First-principles data

Stillinger-Weber (force field) gives ordered ZnS₀.₇₅Te₀.₂₅ (Cm) a Voigt–Reuss–Hill shear modulus of 33.49 GPa and a VRH Young's modulus of 88.92 GPa.

In experiments on unstrained ZnGeAs2 (chalcopyrite, I-42d), the band gap is 1.15 eV (300 K). mBJ gives chalcopyrite ZnGeAs₂ (I4̄2d) (on the lattice of ZnSiAs2) a theoretical lowest direct band-gap energy E_dir of 1.405 eV.

LDA predicts that GaBP₂ (P3m1) (-1.6% biaxial strain in the (0001) plane) (remark: doubtful: the gap is so narrow that the bands may be crossed or inverted) has a theoretical band gap of 0.04 eV.

PBEsol predicts that CdVBiO₆ (P1̄) has an average volume per atom of 13.3 Å3/atom.

r2SCAN predicts that HfTa₂C₃ (P3̄m1) has a DOS near EF (about ±0.2 eV) of 0.258 states/eV per atom.

rSCAN gives In₄GaP₂As₃ (R3m) (remark: doubtful: the gap is so narrow that the bands may be crossed or inverted) a theoretical lowest direct band-gap energy E_dir of 0.102 eV.

PBEsol gives Na₂Mn₃NbO₈ (R3̄m) (remark: not the ground state) a crystallographic density Dx of 4.364 g/cc, an average nearest-neighbour interatomic distance of 2.017 Å, a length of lattice vector a of 6.142 Å, a cell length c of 15.08 Å and a ⟨d⟩ from the Nb site to its 6 NNs of 2.003 Å.

r2SCAN gives MnCoNi2B2 (Fmm2) a DOS near EF (about ±0.2 eV) of 0.591 states/eV per atom, a spin polarization near the Fermi level of -27.09 % and a largest on-site spin moment of 2.937 μB.

PBE gives Ge₂ZrTiO₆ (Pmm2) a theoretical band gap of 2.31 eV.

PBE gives NaV₂O₅ (Pmmn) (remark: doubtful: it includes the strain energy of another functional's geometry) a formation energy per atom of -2.34 eV per atom.

optB88-vdW gives MoAg (Cmmm) an average volume per atom of 16.4 Å3/atom.

optB88-vdW gives 1T-HfSe2 (P-3m1) a Voigt–Reuss–Hill shear modulus of 26.41 GPa, a VRH Young's modulus of 64.63 GPa, a single-crystal elastic constant C11 of 121.7 GPa, a single-crystal elastic constant C12 of 25.49 GPa and a single-crystal elastic constant C13 of 12.44 GPa.

PBE gives MnFe₂Co₄Ni₅ (Pmmm) a DOS near EF (about ±0.4 eV) of 1.011 states/eV per atom, a spin polarization near the Fermi level of -19.29 % and a largest on-site spin moment of 2.703 μB.

Experimentally, unstrained HfO2 (Pbca) has a volume of 11.04 Å³/atom (diffraction). PBEsol gives antipolar orthorhombic HfO₂ (-0.8% biaxial strain in the (100) plane) an average volume per atom of 11.2 Å3/atom.

LDA predicts that ordered Ga₀.₅Al₀.₅ (R3̄m) (-3% biaxial strain in the (10-10) plane) has an average volume per atom of 16.3 Å3/atom.

WC gives CaZrO₃ (Pm3̄m) (on the lattice of CaTiO3) (remark: doubtful) a directionally averaged hole effective mass (harmonic mean) of 0.554 m0.

MACE-MPA-0 (machine-learned potential) gives Mn₂FePtCu₄ (Pmm2) an incompressibility of 146 GPa.

r2SCAN gives CaTi₂O₄ (Cmcm) (+1.6% uniaxial strain along [010]) a DOS near EF (about ±0.4 eV) of 0.403 states/eV per atom.

PET-OMat-S (machine-learned potential) predicts that TlTaS3 (Pnma) (+1.5% uniaxial strain along [100]) has an elastic strain energy of 0.382 meV/atom and a uniaxial stress (tension positive) of 0.271 GPa.

PBE predicts that CuSiP₂ (I4̄2d) (-1.2% biaxial strain in the (001) plane) has an average volume per atom of 18.1 Å3/atom.

HSE06@PBE gives PbCdTe₂ (R3m) a theoretical lowest direct band-gap energy E_dir of 1.895 eV.

Experimentally, NaI (Fm-3m) has a Poisson's ratio of 0.274 (298.15 K), a longitudinal speed of sound of 2.731 km/s (NaCl structure, polycrystal, derived from elastic constants and density, VRH average), a transverse speed of sound of 1.518 km/s (NaCl structure, polycrystal, derived from elastic constants and density, VRH average) and a Debye temperature of 164 K (rocksalt, calorimetric, low-temperature limit). PBEsol predicts that B1 NaI has an isotropic Poisson ratio (VRH) of 0.272, a polycrystalline longitudinal sound velocity of 2.802 km s⁻¹, a vt (polycrystal) of 1.567 km s⁻¹ and a Debye temperature derived from elastic moduli of 162.4 K.

PBE gives RbLaZr₂S₆ (P4/mmm) an average volume per atom of 25.0 Å3/atom.

PET-OMat-S (machine-learned potential) predicts that Ag₃Sb (Pm3̄m) (remark: without LO-TO splitting) has a top zone-centre optical mode of 128 cm-1.

revTPSS predicts that Pb₃C₂Ge (P3m1) has a theoretical band gap of 0.00 eV.

PBE predicts that CoMnO2 (R-3m) has a magnetic moment of 0.50 μB per atom.

PBEsol predicts that SnZnTe₂ (R3̄m) has a formation energy per atom of -0.22 eV per atom.

PET-OMAD-S (machine-learned potential) predicts that Ag₂Ge₂O₃ (R3̄m) (at 6 GPa) (remark: without LO-TO splitting) has a top zone-centre optical mode of 712 cm-1.

MACE-MPA-0 (machine-learned potential) gives Ba₃CaAs₂O (P4/mmm) (remark: without LO-TO splitting) a top zone-centre optical mode of 341 cm-1.

WC gives HgCd₃S₃Se (P3m1) a formation energy per atom of -0.54 eV per atom.

revPBE predicts that Ba₂Ta₂O₇ (Fd3̄m) has a directionally averaged hole effective mass (harmonic mean) of 1.018 m0.

PBE+U predicts that SrCa₂Mn₂O₆ (I4/mmm) has a formation energy per atom of -2.65 eV per atom.